PET-OMAD-S (machine-learned potential) run on orthorhombic NbBiTe4 (Imma, no. 74) finished: atomic volume = 32.3 A^3/atom
SevenNet-0 (machine-learned potential) run on Ta2W2CN3 (Imm2), +2.4% uniaxial strain along [100] finished: atomic volume = 10.9 A^3/atom
DFT-PBEsol run on orthorhombic Al2ScY3N6 (Pmmm, no. 47) finished: atomic volume = 12.2 A^3/atom
PBEsol+D3(BJ) run on zinc-blende AgBr finished: atomic volume = 27.9 A^3/atom [measured: AgBr (Fm-3m): volume = 24.04 Å³/atom (diffraction)]
PET-OMAD-S (machine-learned potential) run on tetragonal LaCa2CP (P4mm, no. 99), (001) biaxial strain, ε = -1.5% finished: atomic volume = 24.3 A^3/atom
DFT (LDA) run on cubic perovskite ZrBaO3, under uniaxial strain of +2% in the [111] direction finished: atomic volume = 14.4 A^3/atom [measured: unstrained ZrBaO3 (Pm-3m): volume = 14.73 Å³/atom (diffraction)]
MACE-MPA-0 (machine-learned potential) run on trigonal InCu2ScO4 (P-3m1, no. 164), (0001) biaxial strain, ε = +2% finished: atomic volume = 14.1 A^3/atom
PET-OMat-S+D3(BJ) (machine-learned potential) run on trigonal MoWSe2Te2 (P3m1, no. 156), pressurized to 3 GPa finished: atomic volume = 21.0 A^3/atom
MACE-MPA-0 (machine-learned potential) run on monoclinic TiNaSi2O6 (C2/c, no. 15), under uniaxial strain of +0.75% in the [100] direction finished: atomic volume = 11.4 A^3/atom [measured: unstrained TiNaSi2O6 (C2/c): volume = 10.91 Å³/atom (diffraction)]
DFT (LDA) run on monoclinic NbBr4 (C2/m, no. 12) finished: atomic volume = 26.1 A^3/atom [measured: volume = 28.93 Å³/atom (298 K, diffraction)]
DFT (LDA) run on monoclinic CrInBr3 (P2_1/c, no. 14) finished: atomic volume = 25.8 A^3/atom
DFT-r2SCAN run on monoclinic TiZr2HfO8 (Cm, no. 8), (010) biaxial strain, ε = -0.75% finished: atomic volume = 13.4 A^3/atom